First-principles data

[PBE] CdLi₂SiSe₄ (I4̄): computed bandgap energy = 2.48 eV
[PBE0@PBE] Ta3NbSe16I2 (F222), +2% uniaxial strain along [001] (remark: doubtful: the step to a band edge, which was taken from another method's bands, may not hold here): computed bandgap energy = 0.96 eV
[HSE06@PBE] Ge2SiN4 (Cc), +3.6% shear strain between [100] and [010]: computed bandgap energy = 3.64 eV
[HSE06@PBE] γ-P₃N₅ (Imm2), at 6 GPa: computed bandgap energy = 4.18 eV; vs measured: P3N5 (amorphous): optical gap = 5.1 eV (film, approximate value)
[PBE] IrPtSi2 (P21/m), +1% biaxial strain in the (010) plane: computed bandgap energy = 0.00 eV
[PBEsol] VMn₂ intermetallic (P6₃/mmc): computed bandgap energy = 0.00 eV
[PBEsol] SnSi₄C₅ (I4̄): computed bandgap energy = 1.54 eV
[PBE] AgCuAl₂ intermetallic (Cm), +1.6% uniaxial strain along [001], other dimensions held: computed bandgap energy = 0.00 eV
[PBE+D3(BJ)] YMoSe₃ (yttrium molybdenum selenide) (P3m1), -1.5% uniaxial strain along [11-20]: computed bandgap energy = 0.00 eV
[HSE06@PBE] paraelectric SbSI, +2.4% uniaxial strain along [010]: computed bandgap energy = 2.21 eV; vs measured: unstrained SbSI (Pnma): band gap = 1.9 eV (powder, room-temperature diffuse reflectance)
[LAK] HgCd₄Te₅ (mercury cadmium telluride) (I4̄): computed bandgap energy = 0.94 eV; vs measured: HgCd4Te5 (alloy, F-43m): band gap = 1.05 eV (300 K, optical transmission)
[HSE06@PBE] Si clathrate VIII, +3.6% uniaxial strain along [001], other dimensions held: computed bandgap energy = 1.69 eV; vs measured: unstrained Si (phase not stated): band gap = 1.12 eV (near room temperature)